Computed values

Ba6ZrSnO2 (P4/mmm), +3% uniaxial strain along [001] by LDA -> lattice constant a 5.303 Å, c 11.13 Å, crystal density 5.657 g/cm^3, avg. NN distance rNN 2.897 Å, shortest Ba nearest-neighbour distance 2.652 Å, first-shell Ba bond distance (max.) 2.882 Å
Bi2 Te3 (No. 166), biaxially strained by +1.2% in the (0001) plane by PBE+D3(BJ) -> lattice constant a 4.440 Å, c 29.88 Å, crystal density 7.820 g/cm^3, avg. NN distance rNN 3.114 Å, shortest Te nearest-neighbour distance 3.079 Å, first-shell Te bond distance (max.) 3.252 Å [measured: unstrained Bi2 Te3 (tellurobismuthite, R-3m): a = 4.383, c = 30.487 Å (hexagonal axes); unstrained Bi2 Te3 (tetradymite, R-3m): density = 7.73 g/cm³]
C1 Tl1 Zr2 (No. 194) by PBE -> density of states N(E) averaged over approximately EF ± 0.2 eV 0.287 states/eV per atom
Hf2 Mo1 N3 (No. 164) by r2SCAN -> density of states N(E) averaged over approximately EF ± 0.2 eV 0.469 states/eV per atom
Al3PAs2 (P3m1), at 3 GPa by GW (G0W0 from LDA) -> calculated band gap 1.79 eV
Cl1 N1 Sn1 (No. 156), -2% [1-100] uniaxial strain by PET-OMAD-S+D3(BJ) (machine-learned potential) -> E(ε) − E(0) 2.479 meV per atom, longitudinal stress in uniaxial tension (+) or compression (−) -2.412 GPa
Ba1 Fe2 P2 (No. 139), ε_biax = -3% in the (100) plane, all other strains zero by PBEsol -> avg. NN distance rNN 2.368 Å, shortest Fe nearest-neighbour distance 2.156 Å, first-shell Fe bond distance (max.) 2.180 Å
anhydrite (CaSO4) by PBEsol -> lowest optical-branch frequency at the BZ center (negative for an imaginary mode) 57.60 cm⁻¹, mean high-frequency relative permittivity 2.743, direction-averaged n(0) 1.656 [measured: electronic permittivity = 2.5 (anhydrite, polycrystal, optical frequencies), refractive index = 1.575 (anhydrite)]
Nb1 P1 (No. 109) by PBEsol -> crystal density 6.620 g/cm^3, avg. NN distance rNN 2.517 Å, lattice constant a 3.318 Å, c 11.29 Å, Nb-site bond length averaged over the 6 nearest neighbours 2.521 Å [measured: density = 6.48 g/cm³ (β), a = 3.334, c = 11.373 Å (single crystal, single-crystal X-ray diffraction)]
Ba3Zr2O7 (I4/mmm), on the lattice of Sr3Zr2O7 by r2SCAN -> avg. NN distance rNN 2.198 Å
Co1 O4 Rh2 (No. 227) by r2SCAN -> magnetic moment per atom 0.00 μB/atom
L12 Ni3Ge by PET-OMat-S (machine-learned potential) -> V/N 11.4 Å3/atom